Computed values

Calculations on the (101) surface of MgGa2Te4 (I-4) with DFT-r2SCAN yield a surface energy of 0.43 J/m².
With DFT-r2SCAN, we obtain for the orthorhombic B2 La3 N4 (101) surface (Immm) a surface energy of 1.33 J/m².
With DFT-r2SCAN, we obtain for the (310) surface of tetragonal zirconium vanadium antimonide (Zr5VSb2) (I4/mcm) a surface energy of 1.43 J/m².
With r²SCAN+U, we obtain for tetragonal sodium ferrite (I-42d) a net magnetic moment of 0.00 μB per atom. When NaFeO2 (R-3m) is measured, the saturation moment per atom is 1.25 μB (in a saturating field, pulsed-field magnetization to 25 T).